Computed values

PBEsol gives Pb2SeS (P-3m1) (3 + 3 superlattice) a B0 of 57 GPa. LDA predicts that Zr2NbVC2N2 (Pmm2) (1 + 1 superlattice) has a theoretical VBM–CBM gap of 0.00 eV. PET-OMat-S (machine-learned potential) predicts that orthorhombic Y₂CrFeIn (Pmma, orthorhombic) (2/2 superlattice) has a formation energy of -0.08 eV/atom. r²SCAN gives monoclinic RhSiS (P2₁/c, monoclinic) a DOS within ~0.4 eV of EF of 0.181 states/eV per atom. r²SCAN gives orthorhombic CrB an a of 2.906 Å, a b-axis length of 7.800 Å, a cell length c of 2.903 Å, a density of 6.339 g/cm^3, an average nearest-neighbor distance ⟨dNN⟩ of 1.959 Å and a Cr–neighbour distance averaged over the 7 closest atoms of 2.177 Å. Measurements on it find a = 2.967, b = 7.868, c = 2.931 Å (Guinier-Hägg X-ray diffraction, on the paper's own axes) and a density of 6.1 g/cm³ (orthorhombic, 298 K). LDA gives orthorhombic Mg₂RuIrZn₂ (Amm2, orthorhombic) (1/1 superlattice) a DOS within ~0.4 eV of EF of 0.594 states/eV per atom, a spin polarization around the Fermi energy of -4.08 % and a highest spin magnetic moment among all atomic sites of 0.227 Bohr magnetons. LDA gives tetragonal MgY₃Al₂ (P4/mmm, tetragonal) a DOS within ~0.4 eV of EF of 0.626 states/eV per atom. r²SCAN predicts that Ta2Co (I4/mcm) has a 589 nm reflectivity of 58.32 % and an index of refraction at 193 nm of 1.753. LDA predicts that a sheet of FeCl2 has a DOS within ~0.2 eV of EF of 0.863 states/eV per atom, a spin polarization around the Fermi energy of -100 % and a highest spin magnetic moment among all atomic sites of 3.390 Bohr magnetons. HSE06+D3(BJ) predicts that TaNbS (P4mm) (1 + 1 superlattice) has a volume per atom of 15.8 Å3/atom. HSE06 predicts that hexagonal Zr₂CuP₂ (P6₃/mmc, hexagonal) has a volume per atom of 16.3 Å3/atom. r²SCAN gives Y3ZrIr4 (P4/mmm) a density of 12.00 g/cm^3, an average nearest-neighbor distance ⟨dNN⟩ of 2.888 Å, an a of 3.319 Å, a cell length c of 14.15 Å and an Ir–neighbour distance averaged over the 8 closest atoms of 2.942 Å.